PuCo$_2$ in Fd$\bar{3}$m | LDA (remark: doubtful) | mean atomic volume 13.1 Å³ per atom; vs experiment: volume = 14.55 Å³/atom (diffraction)
Ta$_2$NbN$_3$ in P$\bar{6}$, -0.75% isotropic strain within the (0001) plane | r2SCAN | mean atomic volume 11.3 Å³ per atom
Sn$_4$AlC$_2$Se in P$\bar{6}$m2 | rSCAN | density of states within about 0.2 eV of the Fermi energy 0.292 states/eV per atom
WMn2Zn in P4/mmm | PBEsol | calculated energy gap 0.00 eV
Ge$_2$HfZrO$_6$ in Pm | PBEsol | calculated min. direct gap 3.490 eV
PdSn$_4$ in Ccce | MACE-MPA-0 (machine-learned potential) | enthalpy of formation -0.24 eV per atom; vs experiment: formation enthalpy = -135 kJ/mol
Co$_3$SiGe$_2$ in P$\bar{3}$m1 | PBEsol | density of states within about 0.2 eV of the Fermi energy 0.889 states/eV per atom | spin polarisation near the Fermi level -56.37 % | largest local magnetic moment (spin contribution) 0.627 μ_B | magnetocrystalline anisotropy energy (positive for an easy axis) -0.003 meV/atom | volumetric magnetocrystalline anisotropy K$_{mc}$ (positive for easy axis, negative for easy plane) -0.048 MJ/m³ | orbital moment of the most magnetic element 0.023 μ_B
BaBi$_2$ in C2/m | r2SCAN+SOC | relative energy vs. the P21/m polymorph 74.81 meV/atom
MoTaS2Te2 in P-6m2 | LDA (remark: doubtful: it includes the strain energy of another functional's geometry) | enthalpy of formation -0.75 eV per atom
CsTlIn$_2$Cl$_4$ in P2/m | HSE12 (remark: doubtful) | effective mass of electrons 0.42 m_e
TiSi2C3 in Cmc21 | PET-OMat-S (machine-learned potential) | lowest ω$_{opt}$(Γ) (< 0 if imaginary) 116.7 cm-1
PuSn2 in Cmmm | PET-OMat-S (machine-learned potential) (remark: doubtful: it relaxed to a cell whose proportions differ from the given one's by over 8%) | mean atomic volume 26.2 Å³ per atom
Hf2Ni4ZnGa in P-3m1, +1.6% uniaxial strain along [1-100] | r2SCAN | mean lateral strain ε$_{lat}$ -0.536 %
Cu$_3$Pd$_3$C$_2$ in R32 | RPA@r2SCAN (remark: doubtful: it includes the strain energy of another functional's geometry) | enthalpy of formation 0.40 eV per atom
rock-salt mercury telluride in Fm$\bar{3}$m, at p = 3 GPa | MACE-MPA-0 (machine-learned potential) | mean atomic volume 27.8 Å³ per atom; vs experiment: HgTe (F-43m) at ambient pressure: volume = 33.50 Å³/atom (diffraction)
LuGaF$_6$ in R$\bar{3}$ | PBEsol | calculated energy gap 5.86 eV